Q: What does r2SCAN+U give for Mo$_{2}$Cr$_{4}$O$_{9}$ (P$\bar{3}$c1)?
A: The K$_{0}$ is 220 GPa.

Task: estimate the GGA-PBEsol result for Ti4V20W11Ag5 (P4/mmm).
Answer: calculated band gap 0.00 eV

Task: estimate the r2SCAN meta-GGA result for MgPbCaTe$_{3}$ (P3m1).
Answer: E$_{form}$ -1.11 eV/atom

Q: What does r2SCAN meta-GGA give for normal spinel dimagnesium titanate (Fd$\bar{3}$m) (element: O)?
A: The E$_{f}$(V_O) at the surface is 5.13 eV.

Task: estimate the r2SCAN meta-GGA result for TiHgTeO$_{6}$ (Pna2$_{1}$).
Answer: E$_{form}$ -1.66 eV/atom

Task: estimate the the study of doping limits (r2SCAN+rVV10, against HSE06's band edges) result for OsRuTe$_{4}$ (P2$_{1}$/c).
Answer: E$_{F}$ − E$_{V}$ at the p-type doping limit -0.02 eV and n-type doping limit below the CBM -1.26 eV

Task: estimate the GGA-PBEsol result for MgB2C2 (Cmce).
Answer: ρ 2.45 g/cc and energy above the convex hull of competing phases -52 meV atom⁻¹

Q: What does r2SCAN meta-GGA give for BeB2O4 (R-3)?
A: The V/N is 7.1 A^3/atom.

Q: What does r2SCAN meta-GGA give for Ti$_{6}$C$_{5}$H (C2/m)?
A: The V/N is 10.2 A^3/atom.

Q: What does GGA-PBEsol give for strontium pyroantimonate (Sr$_{2}$Sb$_{2}$O$_{7}$) (Fd$\bar{3}$m)?
A: The shear modulus is 85 GPa and the modulus of elasticity in tension is 212 GPa.

Task: estimate the r2SCAN+rVV10 result for MoSi2-type Al$_{2}$Os.
Answer: ρ 9.85 g/cc, energy above the convex hull of competing phases -90 meV atom⁻¹ and cohesive energy per atom 5.97 eV/atom

Task: estimate the r2SCAN+rVV10 result for Sc$_{28}$NaAs$_{24}$Te$_{8}$ (P$\bar{3}$m1).
Answer: net spin moment 0.00 Bohr magnetons per atom

Q: What does r2SCAN+rVV10 give for a (110)-oriented surface of ordered Mg$_{0.75}$Zn$_{0.25}$Te (P$\bar{4}$3m) (atoms: as cut, against: water) (remark: from the mean of two faces 0.4 eV apart)?
A: The semi-local DFT ionization potential (IP) is 5.23 eV and the electron affinity (semilocal DFT) is 2.82 eV.

Q: What does r2SCAN meta-GGA give for Ga$_{3}$Pt$_{5}$ (Pbam)?
A: The E$_{form}$ is -0.59 eV/atom.

Task: estimate the r2SCAN meta-GGA result for Ga$_{2}$GeO$_{5}$ (P6/m).
Answer: E$_{form}$ -1.91 eV/atom

Q: What does r2SCAN meta-GGA give for Ni5CuGe3 (P63/mcm)?
A: The shear modulus is 55 GPa and the modulus of elasticity in tension is 151 GPa.

Q: What does HSE06 hybrid DFT give for N$_{3}$H$_{12}$MgZn$_{4}$In$_{2}$F$_{15}$ (C2)?
A: The calculated direct band gap is 4.80 eV and the calculated band-gap energy (incl. SOC) is 4.74 eV.

Task: estimate the r2SCAN+rVV10 result for the (043) surface of VMo2N5 (Cmcm).
Answer: surface energy per unit area 0.98 J m⁻²

Task: estimate the r2SCAN meta-GGA result for a (01$\bar{1}$5)-oriented surface of ε-Hf$_{3}$N$_{2}$ (remark: on (01−15), with the saddle 0.67 eV below the gas).
Answer: r2SCAN H$_{2}$O(g) dissociative chemisorption barrier 0.00 eV

Q: What does r2SCAN meta-GGA give for cubic perovskite rubidium calcium trifluoride?
A: The V/N is 17.6 A^3/atom.
In experiments on RbCaF3 (Pm-3m), the volume is 17.56 Å³/atom (diffraction).

Q: What does r2SCAN meta-GGA give for a (01$\bar{1}$2)-oriented surface of Au$_{8}$Sc$_{7}$LaGe$_{8}$ (P3m1)?
A: The surface energy per unit area is 1.19 J m⁻².

Q: What does r2SCAN meta-GGA give for Tc$_{2}$Ti$_{15}$Pb$_{2}$Ca$_{13}$O$_{48}$ (P1)?
A: The K$_{0}$ is 163 GPa.

Q: What does r2SCAN+rVV10 give for SnRb$_{2}$Te$_{5}$ (I4/mcm)?
A: The V/N is 36.5 A^3/atom.

Task: estimate the r2SCAN meta-GGA result for YAsS (Cmce).
Answer: V/N 20.8 A^3/atom